With HSE06@PBE, we obtain for GaAl3AsSb3 (space group No. 8) (biaxially strained by +1% in the (100) plane) a calculated bandgap of 0.9 eV.
Calculations on MgZn5O6 (space group No. 164) (-3% uniaxial strain parallel to [11-20]) with PBE yield a strain energy E_s of 5.962 meV/atom and a uniaxial normal stress (compression negative) of -6.323 GPa.
With PBEsol, we obtain for MnP-type ruthenium arsenide (-3% uniaxial strain parallel to [001]) an average DOS within approximately ±0.2 eV of the Fermi level of 0.793 states/eV per atom, a strain energy E_s of 5.733 meV/atom and a uniaxial normal stress (compression negative) of -3.557 GPa.
With SCAN, we obtain for platinum silicide (space group No. 198) an average DOS within approximately ±0.2 eV of the Fermi level of 0.178 states/eV per atom.
With PBE+D3(BJ), we obtain for WSTe (space group No. 160) a calculated bandgap of 0.5 eV.
Calculations on ZrVCSn (space group No. 156) with PBEsol yield an average DOS within approximately ±0.2 eV of the Fermi level of 1.155 states/eV per atom and an average band velocity magnitude at E_F of 1.945 10⁵ m/s.
With HSE06@PBE, we obtain for PbSi2C3 (space group P3m1) a calculated bandgap of 1.2 eV.
With rVV10, we obtain for ZrSi2C3 (space group No. 156) an atomic volume of 12 A^3/atom.
With PBE, we obtain for CoNi2Al (space group R3m) an average band velocity magnitude at E_F of 2.140 10⁵ m/s, a spin polarisation in the vicinity of the Fermi level of -49.93 % and a largest local spin magnetic moment μ_spin of 1.321 Bohr magnetons.
Calculations on MoTaSTe3 (space group No. 156) with LDA (remark: doubtful: it includes the strain energy of another functional's geometry) yield a formation enthalpy of -0.5 eV/atom.
With revPBE, we obtain for HfTaV4N6 (space group No. 156) (biaxially strained by -1.6% in the (10-10) plane) an average DOS within approximately ±0.4 eV of the Fermi level of 0.662 states/eV per atom.
With MACE-MPA-0+D3(BJ) (machine-learned potential), we obtain for Ga4Al2P3Sb3 (space group Pmm2) an atomic volume of 24 A^3/atom.
With PBEsol, we obtain for TlPbClI2 (space group No. 123) (pressurized to 1.5 GPa) a cell parameter a of 6.097 angstrom, a lattice constant c of 5.361 angstrom, a ρ_calc of 5.839 g cm⁻³, an avg. NN distance r_NN of 3.104 angstrom, a shortest Pb–neighbor distance in the first coordination shell of 2.680 angstrom and a longest Pb–X distance (X = first-shell neighbor) of 2.680 angstrom.
With RPBE, we obtain for lithium chloride (space group No. 186) (+1.6% uniaxial strain parallel to [0001]) an atomic volume of 23 A^3/atom. In experiments on unstrained LiCl (Fm-3m), the volume is 17.00 Å³/atom (diffraction).
Calculations on AgCuIn4 (space group No. 97) (+1% uniaxial strain parallel to [001]) with PET-MAD-S 1.6 (machine-learned potential) yield a strain energy E_s of 0.352 meV/atom and a uniaxial normal stress (compression negative) of 0.511 GPa.
With PBEsol, we obtain for lithium arsenate (space group No. 139) an atomic volume of 8 A^3/atom.